DFT results

[MACE-MPA-0 (machine-learned potential)] monoclinic MnGeS2 (space group C2/m, No. 12), -0.5% biaxial strain parallel to (001): mean atomic volume = 18.9 Å^3/atom
[DFT-r2SCAN] monoclinic Na2K2H4SeS3 (space group Cm, No. 8), sheared by +2.25% between the [100] and [010] axes: harmonic mean of the directional hole effective masses = 0.959 m0, E(ε) − E(0) = 0.474 meV/atom, shear stress τ = 0.321 GPa
[DFT-PBE] CaH4As2O8 (space group P-1): mean atomic volume = 11.6 Å^3/atom [experiment: volume = 10.99 Å³/atom (diffraction)]
[DFT-PBEsol] TiIr2PtSi4 (space group Pm), -1% uniaxial strain along [010]: mean atomic volume = 14.9 Å^3/atom
[DFT-PBE] Sn2Ge3SiN8 (space group C2), +3.6% biaxial strain in the (001) plane (remark: doubtful): harmonic mean of the directional hole effective masses = 1.561 m0
[HSE06@PBE] orthorhombic PbGeO2 (space group Pnma, No. 62), at the lattice parameters of CdGeO2: calculated band gap E_g = 1.44 eV
[MACE-MPA-0 (machine-learned potential)] orthorhombic PbCa2O4 (space group Pbam, No. 55): mean atomic volume = 14.3 Å^3/atom [experiment: volume = 13.73 Å³/atom (diffraction)]
[DFT-PBE] monoclinic W2SnCdO8 (space group P2, No. 3) (remark: doubtful): effective mass of electrons = 1.72 m0
[DFT (LDA)] trigonal Ge2Ga2Te5 (space group P-3m1, No. 164) (remark: doubtful): DOS within ~0.2 eV of E_F = 0.381 states/eV per atom
[DFT (LDA)] tetragonal Zr3GeO8 (space group I-42m, No. 121), +1.6% (001) biaxial strain, out-of-plane dimension fixed: E(ε) − E(0) = 10.09 meV/atom, avg. in-plane stress (+ = tension) = 9.214 GPa
[SevenNet-0 (machine-learned potential)] tetragonal Co2IrTa (space group P4/mmm, No. 123): G_H = 61.03 GPa, E_VRH = 168.1 GPa, elastic stiffness c11 = 336.6 GPa, elastic stiffness c12 = 232.5 GPa, elastic stiffness c13 = 178.8 GPa, elastic stiffness c33 = 249.8 GPa
[PET-OMat-S (machine-learned potential)] ilmenite-type TiMnO3: mean atomic volume = 11.3 Å^3/atom [experiment: volume = 10.89 Å³/atom (diffraction)]